| crystal | symmetry | observed | method | result |
|---|---|---|---|---|
| BaSrMg4BiAs3 | C2/m | - | HSE06 hybrid DFT | calculated minimum vertical gap between the valence and conduction bands 1.30 eV |
| rock-salt MgTe | - | MgTe (F-43m): band gap = 3.6 eV; MgTe (phase not stated): band gap = 3.6 eV; MgTe (wurtzite, P63mc): density = 3.85 g/cm³ | r2SCANh | calculated minimum vertical gap between the valence and conduction bands 3.36 eV; calculated band gap in the presence of spin-orbit coupling 1.14 eV; mass density 4.80 g/cm³; E_compound − E_competing phases 73 meV/atom |
| GaN | P4_2/mnm | GaN (hexagonal, P63mc): band gap = 3.5 eV (0 K) | r2SCAN meta-GGA | calculated minimum vertical gap between the valence and conduction bands 2.30 eV |
| (SF3)(BF4) | P23 | - | HSE06 hybrid DFT | calculated minimum vertical gap between the valence and conduction bands 7.73 eV |
| BiTaO4 | C2/c | BiTaO4 (P-1): band gap = 3.06 eV (powder, UV-vis diffuse reflectance) | HSE06 hybrid DFT | calculated minimum vertical gap between the valence and conduction bands 4.20 eV |
| Cu2WO4 | I41/a | Cu2WO4 (P1): band gap = 1.97 eV (powder, diffuse reflectance) | r2SCAN meta-GGA | calculated minimum vertical gap between the valence and conduction bands 2.74 eV |
| SbAs9Cl26 | P1 | - | HSE06 hybrid DFT | calculated minimum vertical gap between the valence and conduction bands 2.22 eV |
| Cs2MgP2O6 | R-3m | - | HSE06 hybrid DFT | calculated minimum vertical gap between the valence and conduction bands 6.51 eV; calculated band gap in the presence of spin-orbit coupling 6.46 eV |
| MoSeS | P-3m1 | - | HSE06 hybrid DFT | calculated minimum vertical gap between the valence and conduction bands 1.06 eV |
| Cd2GaAsS2 | Cmc2_1 | - | HSE06 hybrid DFT | calculated minimum vertical gap between the valence and conduction bands 1.58 eV; calculated band gap in the presence of spin-orbit coupling 1.53 eV |
| CsAsCl2F2 | Cmcm | - | HSE06 hybrid DFT | calculated minimum vertical gap between the valence and conduction bands 5.54 eV; mass density 2.48 g/cm³ |
| Se5S | C2 | - | HSEsol | calculated minimum vertical gap between the valence and conduction bands 2.16 eV; mass density 4.47 g/cm³; E_compound − E_competing phases 19 meV/atom |
| Zr6CBr12 | R-3 | - | HSE06 hybrid DFT | calculated minimum vertical gap between the valence and conduction bands 0.91 eV |
| Li3P | P6_3/mmc | - | r2SCAN+rVV10 | calculated minimum vertical gap between the valence and conduction bands 2.76 eV |
| Bi2O3 | Cmc2_1 | Bi2O3 (phase not stated): density = 9.044 g/cm³ (from fused basic nitrate); Bi2O3 (β, tetragonal, P-421c): band gap = 2.58 eV | HSE06 hybrid DFT | calculated minimum vertical gap between the valence and conduction bands 2.99 eV; mass density 7.72 g/cm³ |
| GeS | R3m | GeS (Pnma): smallest direct gap = 1.6 eV (single crystal, room-temperature absorption) | HSE06 hybrid DFT | calculated minimum vertical gap between the valence and conduction bands 0.80 eV |
| Cs3VO4 | Pmmn | - | HSE06 hybrid DFT | calculated minimum vertical gap between the valence and conduction bands 5.35 eV; calculated band gap in the presence of spin-orbit coupling 5.34 eV |
| RbSr10SnSb9 | Iba2 | - | r2SCANh | calculated minimum vertical gap between the valence and conduction bands 1.33 eV; mass density 4.90 g/cm³; E_compound − E_competing phases 10 meV/atom |
| As2TeO8 | P2_1/c | - | HSE06 hybrid DFT | calculated minimum vertical gap between the valence and conduction bands 3.38 eV |
| InAl4As5 | I-4 | - | HSE06 hybrid DFT | calculated minimum vertical gap between the valence and conduction bands 2.41 eV |
| Zn3ZrTi2N6 | Cc | - | r2SCANh | calculated minimum vertical gap between the valence and conduction bands 3.35 eV; calculated band gap in the presence of spin-orbit coupling 3.21 eV; mass density 5.29 g/cm³; E_compound − E_competing phases 17 meV/atom |
| GdAuO3 | Pnma | - | HSE06 hybrid DFT | calculated minimum vertical gap between the valence and conduction bands 2.84 eV; calculated band gap in the presence of spin-orbit coupling 2.74 eV |
| CoOs2As6 | P-1 | - | HSE06 hybrid DFT | calculated minimum vertical gap between the valence and conduction bands 1.30 eV |
| Li2PbTeO6 | R3 | - | r2SCAN+rVV10 | calculated minimum vertical gap between the valence and conduction bands 1.82 eV |